DFT results

[HSE06] SiB4CO6 [F-43m, No. 216]: calculated band gap = 5.63 eV
[r2SCAN] Co2HfSi [Fm-3m, No. 225]: bulk modulus = 205 GPa
[r2SCAN] BaPdAs2 [Cmmm, No. 65]: density = 6.61 g/cm³, cohesive energy = 3.84 eV/atom, states at Fermi level = 0.36 per eV per atom
[r2SCAN+rVV10] AuSnTe3 [R3m, No. 160]: volume = 27.8 Å³/atom
[r2SCAN] Mg3MnScN4 [P2_1/c, No. 14]: largest atomic moment = 2.90 μB, magnetisation = 0.00 T, lead of parallel spins over the best other order = -177 meV per magnetic atom
[r2SCAN] SrYGaTe4 [C2/m, No. 12]: formation energy = -1.30 eV/atom
[r2SCAN+U] V4WO9 [P-1, No. 2] (remark: not an altermagnet): spin polarisation of a current along its best direction = 0.00 %, largest altermagnetic splitting = 0.00 eV, mean altermagnetic splitting = 0.000 eV
[r2SCAN] V4Si [R-3c]: density = 5.98 g/cm³, energy above competing phases = 0 meV/atom, cohesive energy = 5.09 eV/atom, states at Fermi level = 1.28 per eV per atom
[r2SCAN+rVV10] Se4Br2 [C2, No. 5]: density = 4.54 g/cm³, cohesive energy = 2.34 eV/atom
[r2SCAN+rVV10] AgTlGe2As4 [I-4, No. 82]: formation energy = 0.03 eV/atom
[r2SCAN] alpha-cristobalite germanium(IV) oxide [P4_12_12, No. 92]: volume = 14.7 Å³/atom; vs experiment: GeO2 (P42/mnm): volume = 9.20 Å³/atom (diffraction)
[r2SCAN+U] Ru2VO4F2 [Pmn2_1, No. 31] (remark: the magnetic order is undecided): largest atomic moment = 1.75 μB, magnetisation = 0.00 T, size of the spin polarisation at Fermi level = 0.00 %, lead of parallel spins over the best other order = -11 meV per magnetic atom
[r2SCAN] InAlO [P3, No. 143]: density = 5.49 g/cm³, energy above competing phases = 78 meV/atom, cohesive energy = 4.70 eV/atom, states at Fermi level = 0.20 per eV per atom
[HSE06] dolomite-type BaSn(BO3)2: calculated least direct gap = 6.03 eV, calculated band gap with spin-orbit coupling = 5.73 eV, density = 4.80 g/cm³, energy above competing phases = -17 meV/atom
[diffusion Monte Carlo on cohesion (with LDA's fixed nodes, against r2SCAN+rVV10)] strontium orthoborate [R-3c, No. 167]: correction by diffusion Monte Carlo to the cohesive energy = -0.20 eV per atom
[HSE06] double perovskite Ca3OsO6: calculated least direct gap = 1.22 eV
[r2SCAN] Ag2OF [Pmma, No. 51]: net magnetic moment = 0.00 μB/atom
[HSE06] SrBeO2 [P3_121, No. 152]: calculated least direct gap = 6.43 eV
[r2SCAN+rVV10] MgNiGe3As4 [P1, No. 1], nonmagnetic calculation: volume = 21.2 Å³/atom
[r2SCAN+rVV10] beta-divanadium pentoxide: density = 3.87 g/cm³, cohesive energy = 5.94 eV/atom; vs experiment: V2O5 (Pmmn): cohesive energy = 5.56 eV per atom; V2O5 (rhombic, Pmmn): density = 3.357 g/cm³ (291 K)
[r2SCAN] CaRuSb2Te6 [P2/m, No. 10]: density = 5.96 g/cm³, energy above competing phases = 142 meV/atom, cohesive energy = 3.13 eV/atom
[r2SCAN+U] Sr2FeSi2O7 [P-421m]: largest atomic moment = 3.34 μB, magnetisation = 0.00 T, lead of parallel spins over the best other order = -2 meV per magnetic atom
[r2SCAN] Sr4Ti4O11 [Amm2, No. 38] (remark: the magnetic order is undecided): largest atomic moment = 0.24 μB, magnetisation = 0.09 T, size of the spin polarisation at Fermi level = 62 %, lead of parallel spins over the best other order = 0.0 meV per magnetic atom
[r2SCAN] diniobium trioxide [Pbcn, No. 60], nonmagnetic calculation: calculated band gap = 0.00 eV
[r2SCAN+rVV10] Rb3SbTe4 [Pnma, No. 62], (100) surface: surface energy = 0.27 J/m2
[a study of an altermagnet's splitting in HSE06 (with r2SCAN's k-mesh correction)] beta-cobaltous sulfate (remark: from a coarse k-mesh): mean altermagnetic splitting in HSE06 = 0.014 eV
[r2SCAN] Co4Ga [I4/m]: net magnetic moment = 1.34 μB/atom
[r2SCAN] AlB3C3 [Pnma, No. 62]: energy above competing phases = 68 meV/atom
[diffusion Monte Carlo on cohesion (with LDA's fixed nodes)] SrScIO6 [P312, No. 149]: cohesive energy by diffusion Monte Carlo = 4.61 eV per atom
[r2SCAN] ScMg2Si2 [P2_1/m, No. 11]: density = 2.51 g/cm³, energy above competing phases = 82 meV/atom, cohesive energy = 3.74 eV/atom, states at Fermi level = 0.24 per eV per atom
[r2SCAN] sodium antimony hexafluoride [Ia-3, No. 206]: density = 3.95 g/cm³, energy above competing phases = 18 meV/atom, cohesive energy = 3.82 eV/atom
[r2SCAN+U] CoFe3V2O10 [C2, No. 5]: net magnetic moment = 0.00 μB/atom